First-principles data

Crystal  Symmetry  Case  Theory  Remark  Result  lab value
AgH₃NBr  P2₁/m  (010)-oriented surface, 8.9 Å film  vdW-DF2  -  electron affinity (EA) 3.4 eV  -
SrAuSbSe3  P21/m  -  HISS  -  D(E) averaged from about 0.4 eV below to about 0.4 eV above E_F 0.062 states/eV per atom  -
IrRhNi2  I-4m2  -  HSE06 hybrid DFT  -  D(E) averaged from about 0.2 eV below to about 0.2 eV above E_F 0.775 states/eV per atom; Fermi-surface average of v_F 4.235 10⁵ m/s  -
La₂PTe  R3m  (112̄0)-oriented surface, 12.7 Å film  DFT (PBEsol)  -  electron work function 2.8 eV  -
β-PtO2  Pnnm  (100) surface, 11.2 Å film  mTASK  -  electron work function 6.5 eV  -
Ru₄Co₇Ni  P3m1  Cu replacing Ru (site 3 of 4), 25% Cu  r2SCAN meta-GGA  -  a-axis lattice constant 2.568 Å; unit cell dimension c 24.59 Å; average nearest-neighbor distance at the 12-coordinate dopant site 2.589 Å; ΔV_atom/V_atom -1.417 %  -
Sr2In3Bi2  C2/m  -  HSE06 hybrid DFT  doubtful: it includes the strain energy of another functional's geometry  heat of formation -0.5 eV/atom  -
Cd₄Zn₄Se₇Te  Pm  -  AK13  -  calculated maximum gap around the Fermi energy 1.950 eV; calculated HOMO-LUMO gap 1.950 eV  -
cubic CaSiO₃ perovskite  Pm3̄m  Ta replacing Ca, 1 in 8  r2SCAN meta-GGA  -  a-axis lattice constant 3.576 Å; ΔV_atom/V_atom 0.469 %  -
ZrTa₂NbN₄  P6̄m2  (112̄0)-oriented surface, 6.0 Å film  DFT (PBEsol)  -  surface energy γ 2.8 J/m²  -
La5GaAl2  I4/mcm  -  HSE06 hybrid DFT  -  D(E) averaged from about 0.4 eV below to about 0.4 eV above E_F 0.798 states/eV per atom  -
Ti3Ir2Ge3  P-62m  (10-10) surface, 18.3 Å film  r2SCAN+SOC  -  surface energy γ 2.1 J/m²  -
U2MoWN8  I4/mmm  -  OFR2  -  D(E) averaged from about 0.4 eV below to about 0.4 eV above E_F 0.507 states/eV per atom  -
WFeIr₆  P4/mmm  neutral W vacancy defect, 32-atom cell  r2SCAN meta-GGA  -  D(E) averaged from about 0.4 eV below to about 0.4 eV above E_F 0.793 states/eV per atom; net magnetic moment of the simulation cell (spin only) 0.000 Bohr magnetons; maximum local spin moment 3.375 Bohr magnetons  -
W₂SeTe₃  Cm  -  optB88-vdW  doubtful: it includes the strain energy of another functional's geometry  heat of formation 0.0 eV/atom  -
K₂PdF₄  C2/m  (110)-oriented surface, 10.0 Å film  MS1  -  VBM depth below vacuum 4.5 eV  -
In₂GaN₃  C222₁  neutral N vacancy defect (next to 2 Ga and 2 In), 24-atom cell  WC  -  calculated maximum gap around the Fermi energy 0.941 eV; calculated HOMO-LUMO gap 0.000 eV  -
In₅N₂As₂Sb  Cm  -  SOGGA  -  calculated bandgap 0.0 eV  -
Mo₄C₃Si  Pmm2  -  MS-PBEl  -  D(E) averaged from about 0.4 eV below to about 0.4 eV above E_F 0.356 states/eV per atom  -
CoPt2Ni  R-3m  (11-20) surface, 5.3 Å film  HISS  -  D(E) averaged from about 0.2 eV below to about 0.2 eV above E_F 0.131 states/eV per atom; near-E_F spin polarization 31.09 %; maximum local spin moment 2.423 Bohr magnetons  -
Ba₂NiO₄  I4/mmm  (001)-oriented surface, 6.4 Å film  HISS  doubtful: the average over energy may be far from the value at the Fermi level itself, and can even change the other way  D(E) averaged from about 0.2 eV below to about 0.2 eV above E_F 0.383 states/eV per atom  -
Ga3Al3As4Sb2  P3m1  neutral Ga-on-Al antisite (site 3 of 3), 48-atom cell, from the pure elements  BEEF-vdW  doubtful: it includes the strain energy of another functional's geometry  defect formation enthalpy ΔH_f 0.0 eV  -
perovskite YGaO₃  -  Al replacing Ga, 1 in 8  r2SCAN0  -  calculated maximum gap around the Fermi energy 7.567 eV; calculated HOMO-LUMO gap 7.567 eV  -
UB2O6  C2/c  -  MACE-MPA-0+D3(BJ) (machine-learned potential)  -  heat of formation -2.8 eV/atom  formation enthalpy = -2543 kJ/mol (298.15 K, reaction calorimetry)
Ti₃MoZn₂  Cmmm  -  AM05  -  D(E) averaged from about 0.4 eV below to about 0.4 eV above E_F 0.839 states/eV per atom  -
Ba₅Pd₂Sn  Fmmm  neutral Pd vacancy defect (site 2 of 2), 32-atom cell  HSE06 hybrid DFT  doubtful: the moment doesn't fit the electron count, so bands are partly filled on this k-mesh  calculated HOMO-LUMO gap 0.000 eV; net magnetic moment of the simulation cell (spin only) 1.497 Bohr magnetons; maximum local spin moment 0.055 Bohr magnetons  -
Ba₂ZnAl₇  P4̄m2  neutral Al interstitial, 40-atom cell, from the pure elements  MACE-MPA-0 (machine-learned potential)  -  defect formation enthalpy ΔH_f 1.2 eV  -
K2SrCr2O8  R-3m  neutral O vacancy (2-fold site), 52-atom cell, from the pure elements  r2SCAN+rVV10  doubtful: the cell's symmetry or starting geometry may have kept it from a lower structure  defect formation enthalpy ΔH_f 4.2 eV  -
CaAg₂  Imma  Zr replacing Ca, 1 in 8  r2SCAN+SOC  doubtful: it includes the strain energy of another functional's geometry  substitution energy E_sub 1.8 eV  -
scheelite-type SrMoO₄  -  -  DFT (PBEsol)  -  volume per atom 14 Å³/atom  volume = 14.71 Å³/atom (diffraction)
Y₃PdAuAgIn₃  P3  neutral interstitial N, 27-atom cell, from the pure elements  r2SCAN meta-GGA  -  defect formation enthalpy ΔH_f -0.2 eV  -
Ba2ZnAsSb  P21/m  -  DFT (PBEsol)  doubtful: the gap is so narrow that the bands may be inverted  electron band mass 0.25 m_0  -